Calculated properties

crystal  space group  system  functional  remark  result  expt.
La2RhC  Immm  -  mBEEF  -  calculated band gap 0.00 eV  -
ZnScAsSe  R3m  -  r²SCAN  -  calculated smallest direct gap 2.136 eV  -
ordered In0.5Al0.5N  Pmn2_1  +0.8% strain applied along the [010] axis  r²SCAN  -  longest distance from N to its first shell of neighbours 2.181 Å; mean transverse strain -0.251 %  -
NbAl3  P4/mmm  -  WC  -  density of states within about 0.2 eV of the Fermi level 0.441 states/eV per atom; mean Fermi velocity 5.833 10⁵ m/s  -
rock-salt NaBr  Fm-3m  at 6 GPa  HSE06@PBE  -  calculated smallest direct gap 6.016 eV  NaBr (NaCl structure, Fm-3m) at ambient pressure: band gap 7.5 eV (approximate value)
YNi2Si2  I4/mmm  -  PET-OMAD-S (machine-learned potential)  -  volume 14.6 Å³ per atom  volume 14.97 Å³/atom (diffraction)
CaRu2GeAs  I4mm  (100) plane strained biaxially by -0.5%  HSE  without LO-TO splitting  highest zone-center phonon 297 cm⁻¹  -
NiAlAs  F-43m  -  LDA  -  volume 14.3 Å³ per atom  -
AgGaGeSe4  I-4  -  ωB97X  -  calculated band gap 6.51 eV  Ag0.5Ga0.5Ge0.5Se2 (alloy, I-42d): band gap 1.85 eV (optical absorption)
Zr3S2Se4  R3  +1% strain applied along the [0001] axis  vdW-DF-C09  -  calculated smallest direct gap 1.124 eV  -
HfTaNbAu  F-43m  -  SevenNet-l3i5 (machine-learned potential)  -  lowest optical phonon at the zone centre (negative if imaginary) 48.01 cm⁻¹  -
Ru3RhSn8  P422  (100) plane strained biaxially by +1%  GGA-PBEsol  -  lowest optical phonon at the zone centre (negative if imaginary) 34.44 cm⁻¹  -
Cu3SeF2  Immm  -  HISS  -  calculated band gap 0.00 eV  -
ScZrRhCu  F-43m  (001) plane strained biaxially by +2.25%  HSE  -  calculated band gap 0.00 eV  -
Li3As  P6_3/mmc  -  PET-OMAD-S (machine-learned potential)  -  formation energy -0.71 eV per atom  formation enthalpy -340 kJ/mol
chalcostibite CuSbS2  Pnma  +2.4% biaxial strain in the (100) plane  GGA-PBEsol  -  lowest optical phonon at the zone centre (negative if imaginary) 30.77 cm⁻¹; mean lattice thermal conductivity at 300 K 2.404 W/(m K); mean lattice thermal conductivity at 300 K with a single isotope of each element 2.410 W/(m K)  unstrained CuSbS2 (Pnma): thermal conductivity 1.5 W/(m K) (300 K)